Calculated properties

DFT (PBEsol) gives the (110) surface of C (Fd-3m) (6.3 Å film, hydrogen-capped) a distance between the slab's top and bottom atomic planes, not counting H of 4.982 Å and a d_min (non-H atoms only) of 1.519 Å.
PET-OMat-S (machine-learned potential) gives Zr3Si3N8 (R-3m) an enthalpy of formation of -1.00 eV atom⁻¹.
DFT (PBE) gives BiSb7Te3Se3 (No. 8) a mean bond length at the Bi site for 3-fold coordination of 2.996 Å and a mean bond length at the Sb site for 3-fold coordination of 2.943 Å.
DFT (PBE) gives Ge_Si in 1H-AlCaSi (1 in 8) a ΔE_sub of -0.17 eV.
SevenNet-l3i5 (machine-learned potential) predicts that the (11-20) face of alpha-lithium aluminate (No. 166) (5.7 Å film) has a surface energy σ of 1.80 J/m^2.
DFT (PBE) predicts that the (10-10) face of TaN (tantalum nitride) (No. 189) (10.6 Å film) has a density of states N(E) averaged over approximately EF ± 0.2 eV of 0.461 states/eV per atom.
DFT (PBE) gives Sn3Ge7 (No. 8) an enthalpy of formation of 0.05 eV atom⁻¹.
DFT-LDA predicts that Zr2Fe (I4/mcm) has a density of states N(E) averaged over approximately EF ± 0.4 eV of 1.111 states/eV per atom.
AM05 gives A15 trivanadium silicide (No. 223) (remark: doubtful) a density of states N(E) averaged over approximately EF ± 0.4 eV of 1.160 states/eV per atom.
HSE06@PBE gives the (11-20) face of GaN (gallium nitride) (No. 166) (9.4 Å film) an electron affinity χ of 3.50 eV. In experiments on GaN (wurtzite, P63mc), the electron affinity is 4.1 eV (298 K).
EAM (force field) gives the (111) face of L12 AuCu3 (8.6 Å film) a surface energy σ of 1.31 J/m^2.
DFT (PBEsol) predicts that the (0001) face of hcp yttrium (No. 194) (16.7 Å film) has a surface energy σ of 1.10 J/m^2.
DFT (PBE) predicts that neutral V_N (next to 3 Ti and 3 Zr) in ZrTiCrN3 (No. 156) (24-atom cell) has an average nearest-neighbor outward relaxation at the defect site of 0.052 Å and a maximum change in position of a host atom of 0.083 Å.
DFT (PBE) predicts that neutral V_Al (next to 8 Al and 4 Ni) in NiAl3 (nickel trialuminide) (No. 65) (32-atom cell, Ni-rich) (remark: doubtful) has a defect formation enthalpy ΔHf of 0.64 eV.
HSE06@PBE gives Sn3S2Se4 (No. 8) a calculated band gap of 1.23 eV.
r2SCAN meta-GGA predicts that neutral Pd_Se in PdTeSe (No. 156) (27-atom cell) has a density of states N(E) averaged over approximately EF ± 0.4 eV of 0.370 states/eV per atom.
DFT (PBEsol) gives InAlSc6N8 (No. 8) a mean bond length at the In site for 6-fold coordination of 2.311 Å and a mean bond length at the Al site for 6-fold coordination of 2.139 Å.
HSE06@PBE gives the (100) surface of beta-Ga2O3 (C2/m) (17.9 Å film) a calculated band gap of 4.01 eV. Experiment gives bulk Ga2O3 (β, C2/m) an optical gap of 4.7 eV (single crystal, (100) face, UV transmission).
SCAN gives a sheet of ZrSSe (No. 156) (1 layer) (remark: doubtful) a VBM depth below vacuum of 6.17 eV.
PBE+D3(BJ) gives a sheet of rhombohedral antimony selenide (No. 166) (2 layers) a cleavage energy of 0.42 J/m^2.
DFT (PBE) gives the (100) face of SnSi2Ge3 (No. 31) (4.1 Å film, hydrogen-capped) a VBM depth below vacuum of 5.00 eV.
r2SCAN+SOC gives neutral Hf_Zr in ZrHf2CN2 (No. 156) (24-atom cell, from the pure elements) (remark: doubtful: it includes the strain energy of another functional's geometry) a defect formation enthalpy ΔHf of 0.03 eV.
DFT (PBE) predicts that neutral V_Ge in CdGeNAs (No. 156) (36-atom cell) has an average nearest-neighbor outward relaxation at the defect site of 0.395 Å and a maximum change in position of a host atom of 0.395 Å.
PET-OMAD-S (machine-learned potential) predicts that orthorhombic zinc germanium nitride (No. 33) has an average volume per atom of 11.3 A^3/atom. When it is measured, the volume is 11.40 Å³/atom (diffraction).